{"compound": "MgCrTi2O6", "space_group": "P1", "method": "r2SCAN+U", "max. atomic moment [Bohr magnetons]": 2.45, "magnetization [T]": 0.00, "energy of the lowest non-ferromagnetic order relative to the ferromagnetic state [meV per magnetic atom]": -12}
{"compound": "Pd3V2O8", "space_group": "R-3m, no. 166", "method": "r2SCAN+U", "calculated energy band gap [eV]": 0.59}
{"compound": "ZrPd2Zn", "space_group": "Pmma", "method": "r2SCAN", "formation energy [eV atom⁻¹]": -0.70}
{"compound": "Ti5RhSb3", "space_group": "P63/mcm, no. 193", "method": "r2SCAN", "formation energy [eV atom⁻¹]": -0.59}
{"compound": "Cs2CoF6", "space_group": "I4/mmm", "method": "r2SCAN", "total magnetic moment per atom [μB/atom]": 0.11}
{"compound": "Li2PtTe", "space_group": "F-43m, no. 216", "method": "HSE06", "calculated energy band gap [eV]": 0.00}
{"compound": "K2MnO3", "space_group": "Cmcm, no. 63", "method": "r2SCAN+rVV10", "density [g/cc]": 3.10, "cohesive energy of the solid [eV atom⁻¹]": 4.20, "lab value": "K2MnO3 (phase not stated): density = 3.071 g/cm³ (298 K)"}
{"compound": "K2HgGeS4", "space_group": "I-42m, no. 121", "method": "HSEsol", "total magnetic moment per atom [μB/atom]": 0.00}
{"compound": "Na3Li5Fe4O12", "space_group": "C2", "method": "r2SCAN+U", "remark": "the magnetic order is undecided", "total magnetic moment per atom [μB/atom]": 0.17}
{"compound": "NiSn", "space_group": "P63/mmc, no. 194", "method": "PBE", "average volume per atom [Å3/atom]": 17.6, "lab value": "volume = 18.18 Å³/atom (diffraction)"}
{"compound": "TmHfNi4", "space_group": "F-43m, no. 216", "method": "r2SCAN", "average volume per atom [Å3/atom]": 13.9}
{"compound": "tetragonal SrHfO3", "space_group": "I4/mcm, no. 140", "method": "G0W0 with spin-orbit coupling", "calculated energy band gap [eV]": 6.28, "lab value": "SrHfO3 (cubic perovskite, Pm-3m): band gap = 6.1 eV"}
{"compound": "LuHf2TaO8", "space_group": "P2, no. 3", "method": "r2SCAN", "ε_∞ (r2SCAN)": 4.40}
{"compound": "K2NaP", "space_group": "P63/mmc, no. 194", "method": "LAK", "average volume per atom [Å3/atom]": 29.6}
{"compound": "Sn2Ge5Te2I10", "space_group": "P-3m1", "method": "HSE06", "calculated E_g (direct) [eV]": 0.82}
{"compound": "Cs3HgCl5", "space_group": "I4/mcm, no. 140", "method": "r2SCAN+rVV10", "total magnetic moment per atom [μB/atom]": 0.00}
{"compound": "MnSnF6", "space_group": "Fm-3m, no. 225", "method": "r2SCAN", "max. atomic moment [Bohr magnetons]": 4.22, "magnetization [T]": 0.00, "energy of the lowest non-ferromagnetic order relative to the ferromagnetic state [meV per magnetic atom]": -13}
{"compound": "NaPS3", "space_group": "C2221, no. 20", "method": "G₀W₀@r2SCAN", "G0W0-corrected r2SCAN minimum direct band gap [eV]": 4.77, "r2SCAN-based G0W0 direct–fundamental gap difference [eV]": 0.24}
{"compound": "Zr2ON2", "space_group": "Fddd", "method": "r2SCAN", "total magnetic moment per atom [μB/atom]": 0.00}
{"compound": "Cs2TeI6", "space_group": "Fm-3m", "method": "r2SCAN+rVV10", "average volume per atom [Å3/atom]": 44.3}
{"compound": "LiMg2MnO4", "space_group": "C2/m, no. 12", "method": "PBE", "density [g/cc]": 3.93, "energy above the convex hull of competing phases [meV per atom]": 72, "cohesive energy of the solid [eV atom⁻¹]": 4.82, "density of states at the Fermi level [per eV per atom]": 0.07}
{"compound": "Tl3BS3", "space_group": "C2/c, no. 15", "method": "HSE06", "calculated energy band gap [eV]": 2.19}
{"compound": "Ba3Mn(CN)3", "space_group": "P63/m, no. 176", "method": "PBE", "max. atomic moment [Bohr magnetons]": 0.81, "magnetization [T]": 0.00, "Fermi-level spin polarization magnitude [%]": 0.0, "energy of the lowest non-ferromagnetic order relative to the ferromagnetic state [meV per magnetic atom]": -22}
{"compound": "FeS4", "space_group": "P21/c", "method": "PBE", "formation energy [eV atom⁻¹]": -0.05}